When YCoGa [Pnma] is calculated with PBE, the enthalpy of formation is -0.50 eV per atom.

When HfTi3VN5 [Cm] (-1% biaxial strain in the (100) plane) is calculated with PBE, the average volume per atom is 9.8 Å³/atom.

We ran PBE on Ba2 O6 Ru1 Sn1 [P4/mmm, tetragonal] and found that its average volume per atom is 13.9 Å³/atom.

When PtPdSi2 [Pmn21] (+1.6% uniaxial strain along [100]) is calculated with PBEsol, the average volume per atom is 14.8 Å³/atom.

We ran r²SCAN on Zr2TiGeO8 [Cm] (at 10 GPa) (remark: doubtful) and found that its hole effective mass (harmonic mean over directions) is 6.856 m₀.

We ran LDA on Mg1 N2 Sn1 [R3m, rhombohedral] (+1% biaxial strain in the (11-20) plane) and found that its strain-induced change in total energy is 2.027 meV/atom and its mean in-plane stress (negative in compression) is 2.293 GPa.

When K1 O9 W3 [P6mm, hexagonal] is calculated with PBE, the a is 7.461 Å, the unit-cell edge length c is 3.847 Å, the volumetric mass density is 6.577 g/cc and the mean nearest-neighbor separation is 2.030 Å.

When Cs1 In1 Mo1 S4 [F-43m, cubic] is calculated with r²SCAN, the hole effective mass (harmonic mean over directions) is 0.709 m₀.

As measured, Fe1 Te1 (P4/nmm) has an ordered moment of 2 μB (for Fe). When Fe1 Te1 [Fm-3m, cubic] is calculated with LDA (remark: not the ground state), the near-Fermi-level density of states (DOS, window half-width ≈ 0.2 eV) is 2.111 states/eV per atom, the mean magnitude of the group velocity on the Fermi surface is 2.307 10⁵ m/s, the spin polarization near EF is -77.91 % and the largest atomic spin magnetic moment is 2.801 μ_B.

We ran PBEsol on In1 N6 Sc5 [Cmmm, orthorhombic] and found that its average volume per atom is 11.4 Å³/atom.

When O6 Pb2 Sn1 Zr1 [I4mm, tetragonal] is calculated with PBEsol, the enthalpy of formation is -2.02 eV per atom.

We ran r²SCAN on Cd2 Hg1 S3 [Imm2, orthorhombic] (-2.25% biaxial strain in the (001) plane) and found that its wavenumber of the lowest-lying optical phonon at the Brillouin zone centre (negative if imaginary) is 25.85 cm⁻¹.

When Hf1 Y1 Zr2 [P3m1, trigonal] is calculated with MACE-MPA-0 (machine-learned potential), the average volume per atom is 24.9 Å³/atom.

We ran PBEsol on Ge2 S1 Se1 [R-3m, rhombohedral] (at 0.5 GPa) and found that its wavenumber of the lowest-lying optical phonon at the Brillouin zone centre (negative if imaginary) is -79.27 cm⁻¹.

When Fe1 Nb1 Sb1 [F-43m, cubic] is calculated with r²SCAN, the bulk elastic modulus is 180 GPa.

When Ag2 Bi1 O6 P1 [R3, rhombohedral] (-1.2% uniaxial strain along [0001]) is calculated with SevenNet-l3i5 (machine-learned potential), the average volume per atom is 13.3 Å³/atom.

When Ca2 Co1 Fe1 O6 [Fm-3m, cubic] is calculated with LDA, the volumetric mass density is 4.889 g/cc, the mean nearest-neighbor separation is 1.986 Å, the a is 7.339 Å and the mean distance between the calcium site and the 12 closest atoms is 2.595 Å.

We ran MACE-MPA-0 (machine-learned potential) on Cd1 In4 O8 Zn1 [F-43m, cubic] (-0.75% uniaxial strain along [001]) and found that its average volume per atom is 13.8 Å³/atom.

In the lab, Cs2SnCl6 (vacancy-ordered double perovskite, Fm-3m) at ambient pressure shows a band gap of 3.9 eV. When vacancy-ordered double perovskite Cs2SnCl6 [Fm-3m, cubic] (at 0.5 GPa) is calculated with HSE06@PBE, the computed Eg^dir is 3.982 eV.

We ran GFN1-xTB (tight binding) on Al1 In3 N4 [Cm, monoclinic] (-2.25% biaxial strain in the (010) plane) and found that its strain-induced change in total energy is 6.970 meV/atom and its mean in-plane stress (negative in compression) is -3.118 GPa.

Experiment gives Nb1 Ru1 (P4/mmm) a volume of 15.21 Å³/atom (diffraction). When Nb1 Ru1 [R-3m, rhombohedral] is calculated with PBEsol, the average volume per atom is 15.4 Å³/atom.

In the lab, unstrained CoFe (Pm-3m) shows a volume of 11.66 Å³/atom (diffraction). We ran MEAM (force field) on CoFe [Cmmm] (+1.5% uniaxial strain along [100]) and found that its average volume per atom is 11.4 Å³/atom.

When BiIn2GaO6 [R3] is calculated with HSE06@PBE, the computed Eg^dir is 3.466 eV.

We ran MACE-MPA-0 (machine-learned potential) on As1 Bi1 In1 Sb1 [R3m, rhombohedral] and found that its wavenumber of the lowest-lying optical phonon at the Brillouin zone centre (negative if imaginary) is 50.60 cm⁻¹.

When Ti3Fe3C [Fd-3m] is calculated with PBE, the net spin moment is 0.48 μ_B/atom.

When Hf1 Mo1 N2 [P-3m1, trigonal] (-3% biaxial strain in the (0001) plane) is calculated with PBE, the out-of-plane strain ε⊥ for the (0001) orientation is 1.483 %.

We ran GFN1-xTB (tight binding) on MoZrSe4 [P-6m2] (+1% biaxial strain in the (0001) plane) (remark: doubtful: it relaxed to a cell whose proportions differ from the given one's by over 8%) and found that its strain-induced change in total energy is 2.031 meV/atom and its mean in-plane stress (negative in compression) is 1.472 GPa.

When Pb1 S2 [I4/mcm, tetragonal] (-1% biaxial strain in the (100) plane) is calculated with PBEsol, the computed energy band gap is 0.00 eV.

When Co1 Pd1 Pt1 Zn1 [Pmm2, orthorhombic] (+2% biaxial strain in the (100) plane) is calculated with optB88-vdW (remark: doubtful: it includes the strain energy of another functional's geometry), the strain-induced change in total energy is 11.07 meV/atom.

When LiSbCr2O6 [Cmm2] is calculated with PBE+U, the net spin moment is 0.40 μ_B/atom.

We ran r²SCAN+rVV10 on Hf1 Se3 Te1 Ti1 [P21/m, monoclinic] and found that its near-Fermi-level density of states (DOS, window half-width ≈ 0.4 eV) is 0.247 states/eV per atom.

When 1T-SnSe2 (at 4 GPa) is calculated with PBE+D3(BJ), the wavenumber of the lowest-lying optical phonon at the Brillouin zone centre (negative if imaginary) is 143.5 cm⁻¹.